Task: estimate the GGA-PBEsol result for Y₂RhAg in Fm3̄m.
Answer: V/N 21.0 Å3/atom

Q: What does r²SCAN give for NbNi2Zn in Pmmn?
A: The V/N is 12.9 Å3/atom.

Q: What does GGA-PBEsol give for Ti3SiB4 in P-6m2?
A: The V/N is 10.1 Å3/atom.

Task: estimate the r2SCAN+U result for Ti3O4 in P21/c.
Answer: V/N 10.4 Å3/atom

Q: What does GGA-PBEsol give for LaCuSi₃ in I4mm?
A: The V/N is 17.2 Å3/atom.

Q: What does r²SCAN give for Al₂GeSiAs₂ in P3m1?
A: The V/N is 22.4 Å3/atom.

Task: estimate the r²SCAN result for TiIrSbO6 in P42nm.
Answer: V/N 11.1 Å3/atom

Q: What does HSE give for Al2Ge3O9 in P2/m?
A: The V/N is 10.6 Å3/atom.

Task: estimate the HSE result for Lu3YO6 in Ia-3.
Answer: V/N 14.2 Å3/atom

Task: estimate the r²SCAN result for KBa₅Bi₆O₁₈ in P3.
Answer: V/N 16.3 Å3/atom

Task: estimate the GGA-PBEsol result for Re₂AgB₃ in P3̄m1.
Answer: V/N 10.7 Å3/atom

Task: estimate the GGA-PBEsol result for CoNi3H8 in Pm-3m.
Answer: V/N 5.3 Å3/atom

Q: What does r2SCAN+rVV10 give for PbBi₃ in C2/m?
A: The V/N is 33.8 Å3/atom.

Q: What does r2SCAN+U give for ZnNi₉Si₂AsO₁₆ in R3̄m?
A: The V/N is 9.7 Å3/atom.

Q: What does r2SCAN+rVV10 give for CdSiAs₂ in P4̄2c?
A: The V/N is 23.7 Å3/atom.

Q: What does r²SCAN give for ThReCo in Imma?
A: The V/N is 18.4 Å3/atom.

Task: estimate the r²SCAN result for ErCoB₄ in Cmmm.
Answer: V/N 9.3 Å3/atom

Task: estimate the r2SCAN+rVV10 result for Sr₄Bi₃ in I4̄3d.
Answer: V/N 36.8 Å3/atom
When it is measured, the volume is 36.81 Å³/atom (diffraction).

Task: estimate the GGA-PBEsol result for Sc₂CF in R3̄m.
Answer: V/N 12.7 Å3/atom

Q: What does r2SCAN+rVV10 give for SbP in R3m?
A: The V/N is 23.2 Å3/atom.

Q: What does r²SCAN give for ZnSiSb2 in I-42d?
A: The V/N is 27.5 Å3/atom.

Q: What does r2SCAN+U give for KFePtO4 in Pnma?
A: The V/N is 13.5 Å3/atom.

Q: What does HSE give for Bi2HfTiO7 in Imma?
A: The V/N is 13.1 Å3/atom.

Task: estimate the vdW-DF-cx result for Tb3ThC2 in R-3m.
Answer: V/N 22.7 Å3/atom

Task: estimate the r2SCAN+rVV10 result for TiWO₄ in C2/m.
Answer: V/N 10.6 Å3/atom

Q: What does r²SCAN give for YSc₃V₂B₁₂ in P6/mmm?
A: The V/N is 9.5 Å3/atom.

Q: What does r²SCAN give for K₄Ga₄Sn₁₂Ge₇ in P4̄3n?
A: The V/N is 28.8 Å3/atom.

Task: estimate the r²SCAN result for NaCaCu₂O₄ in I4/mmm.
Answer: V/N 11.2 Å3/atom

Task: estimate the r²SCAN result for PdAgAu in Cmmm.
Answer: V/N 16.5 Å3/atom

Q: What does r²SCAN give for CsMg₆Al₅Te₁₄ in P1?
A: The V/N is 34.4 Å3/atom.

Task: estimate the GGA-PBEsol result for Zr₆MnCo₁₂ZnAl₆ in R3̄.
Answer: V/N 13.8 Å3/atom

Task: estimate the r2SCAN+rVV10 result for Zn₂AlPSe₂ in Cmc2₁.
Answer: V/N 21.7 Å3/atom